{"formula": "cubic Hf₃Pd₄Ge", "sg": "Im3̄m", "xc": "r2SCAN", "volume [Å³ per atom]": 17.5}
{"formula": "orthorhombic Bi₂Co₂O₅", "sg": "Pnc2", "xc": "r2SCAN+U+rVV10", "volume [Å³ per atom]": 13.4}
{"formula": "La4AsO2", "sg": "P-3", "xc": "r2SCAN+rVV10", "volume [Å³ per atom]": 24.0}
{"formula": "tetragonal Pd₈Te", "sg": "I4/mmm", "xc": "r2SCAN", "volume [Å³ per atom]": 15.6}
{"formula": "Mg7Mn5V4O16", "sg": "P4mm", "xc": "r2SCAN+U", "volume [Å³ per atom]": 10.0}
{"formula": "tetragonal FePO₄ (iron phosphate)", "sg": "P4̄2c", "measured": "FePO4 (P3121): volume 13.94 Å³/atom (diffraction)", "xc": "r2SCAN+U", "volume [Å³ per atom]": 13.1}
{"formula": "FeZrF7", "sg": "Immm", "xc": "r2SCAN+U+rVV10", "volume [Å³ per atom]": 12.6}
{"formula": "trigonal LiMgSc₅V₂N₈", "sg": "P3m1", "xc": "PBEsol", "volume [Å³ per atom]": 10.2}
{"formula": "orthorhombic TlLaO₃", "sg": "Pnma", "xc": "HSE06", "volume [Å³ per atom]": 15.0}
{"formula": "VMnSb", "sg": "P4/nmm", "xc": "r2SCAN+rVV10", "volume [Å³ per atom]": 17.5}
{"formula": "monoclinic CuMgNiO₃", "sg": "Cm", "xc": "r2SCAN+U", "volume [Å³ per atom]": 9.5}
{"formula": "MnSnS2", "sg": "Pmn21", "xc": "r2SCAN+rVV10", "volume [Å³ per atom]": 22.9}
{"formula": "tetragonal NbPdZn₂", "sg": "P4/mmm", "xc": "r2SCAN", "volume [Å³ per atom]": 14.9}
{"formula": "Na2TeI6", "sg": "P312", "xc": "r2SCAN+rVV10", "volume [Å³ per atom]": 40.8}
{"formula": "YFeC", "sg": "Imma", "xc": "r2SCAN", "volume [Å³ per atom]": 15.9}
{"formula": "orthorhombic BaCuFeO₃", "sg": "Ima2", "xc": "r2SCAN+U", "volume [Å³ per atom]": 17.6}
{"formula": "orthorhombic MnCo₂Ga₈", "sg": "Cmmm", "xc": "r2SCAN", "volume [Å³ per atom]": 16.2}
{"formula": "monoclinic Ag₂TaXeF₁₁", "sg": "C2/c", "xc": "r2SCAN", "volume [Å³ per atom]": 16.4}
{"formula": "triclinic Cs₁₀Rb₂TiPb₅Sn₃S₄", "sg": "P1̄", "xc": "r2SCAN+rVV10", "volume [Å³ per atom]": 42.6}
{"formula": "AlGe5", "sg": "P-1", "xc": "r2SCAN", "volume [Å³ per atom]": 22.7}
{"formula": "orthorhombic Nb₂Si", "sg": "Pnma", "xc": "r2SCAN", "volume [Å³ per atom]": 16.5}
{"formula": "Li6Sb2O7", "sg": "P1", "xc": "r2SCAN", "volume [Å³ per atom]": 10.3}
{"formula": "cubic ScTa₃N₆", "sg": "Ia3̄", "xc": "r2SCAN+rVV10", "volume [Å³ per atom]": 11.7}
{"formula": "triclinic SnSF₂", "sg": "P1", "xc": "r2SCAN+rVV10", "volume [Å³ per atom]": 18.1}